DFT results

compound; symmetry; case; method; result; experiment
face-centered cubic palladium; -; -0.8% uniaxial deformation along [111]; optB88-vdW; volume per atom 15.2 A^3/atom; unstrained Pd (Fm-3m): volume 14.71 Å³/atom (diffraction)
NbOsAs; F-43m, No. 216; -; GAM; ΔE_f 0.15 eV per atom; -